Calculated properties

crystal; symmetry; case; functional; remark; highest zone-center phonon [cm-1]; measured
intermetallic LaYPtCu; Amm2; -; GGA-PBEsol; without LO-TO splitting; 155; -
Ca2SnSe2S; Imm2; +2.25% biaxial strain in the (001) plane, other dimensions held; GGA-PBEsol; without LO-TO splitting; 201; -
intermetallic BaCaNi; P21/m; -2% axial strain in the [100] direction; GGA-PBEsol; without LO-TO splitting; 184; -
calcium hafnium sulfide Ca6HfS8; Fm-3m; -; PET-OMat-S (machine-learned potential); without LO-TO splitting; 302; -
lanthanum nickel phosphide LaNi2P2; I4/mmm; same cell size and shape as ZrNi2P2; MACE-MPA-0 (machine-learned potential); without LO-TO splitting; 416; -
ordered TaVW0.5Mo0.5; P4mm; same cell size and shape as Ta2V2WCr; GGA-PBEsol; without LO-TO splitting; 310; -
α-Sr2VO4; -; (100) in-plane biaxial strain of +1.6%; GGA-PBEsol; without LO-TO splitting; 587; unstrained Sr2VO4 (I4/mmm): highest zone-centre phonon = 605 cm⁻¹ (polycrystal, 280 K, Lorentz fit to infrared reflectivity)
Ti2CrH2; I4/mmm; -; GGA-PBEsol; without LO-TO splitting; 1309; -
potassium hexafluorotantalate; R-3; -; GGA-PBEsol; without LO-TO splitting; 683; -
RbYIn2F6; R3; at 3 GPa; PET-OMat-S (machine-learned potential); without LO-TO splitting; 450; -
L12 Pt3Ag; Pm-3m; +1% axial strain in the [110] direction; GGA-PBEsol; without LO-TO splitting; 206; -
ordered Mg0.2Cd0.8Se0.2Te0.8; Imm2; -; r²SCAN; without LO-TO splitting; 274; -